First-principles data

Within PET-OMat-S (machine-learned potential), Y3ScAg2 intermetallic in P4/mmm is found to have an average volume per atom of 26 Å^3/atom. Within PBEsol, MnAuGa2 intermetallic in Pmma is found to have an average volume per atom of 15 Å^3/atom. Experiment gives UAs2 (P4/nmm) a volume of 21.15 Å³/atom (diffraction). uranium diarsenide (UAs2) in P4/nmm was studied in MACE-MPA-0 (machine-learned potential), where its average volume per atom equals 21 Å^3/atom. Within PBEsol, ordered Ta0.75Nb0.25FeCoGa in P-43m is found to have an average volume per atom of 13 Å^3/atom. Within PBEsol, TaFr2OCl5 in I4mm is found to have an average volume per atom of 31 Å^3/atom. Within MACE-MPA-0 (machine-learned potential), Ti6V6CrCu2 in Fmmm is found to have an average volume per atom of 14 Å^3/atom. cesium thallium potassium sulfide (CsTlK2S2) in Pmn2_1 was studied in r²SCAN, where its average volume per atom equals 33 Å^3/atom. yttrium silver selenide (YAgSe2) in P-3m1 was studied in r2SCAN+D3(BJ)-ATM, where its average volume per atom equals 24 Å^3/atom. Within PBEsol, ordered In0.375Ga0.125Al0.5As in Pm is found to have an average volume per atom of 25 Å^3/atom. ScSbS3 in P2_1/m was studied in BEEF-vdW, where its average volume per atom equals 25 Å^3/atom. When MnPt3 (Pm-3m) is measured, the volume is 14.83 Å³/atom (diffraction). Within r²SCAN, MnPt3 intermetallic in P6_3/mmc is found to have an average volume per atom of 15 Å^3/atom. strontium calcium tungsten oxide (SrCaWO5) in P1 was studied in MACE-MPA-0 (machine-learned potential), where its average volume per atom equals 17 Å^3/atom. ordered Ag3TeSe3Br0.5Cl0.5 in R3m was studied in r²SCAN, where its average volume per atom equals 28 Å^3/atom. InAl4AsSb3P in Cm was studied in PET-OMat-S (machine-learned potential), where its average volume per atom equals 28 Å^3/atom. Within HSE06, CuNaP6O16 in C2/m is found to have an average volume per atom of 12 Å^3/atom. cesium thallium oxide (CsTlO2) in C2/m was studied in PBEsol, where its average volume per atom equals 18 Å^3/atom.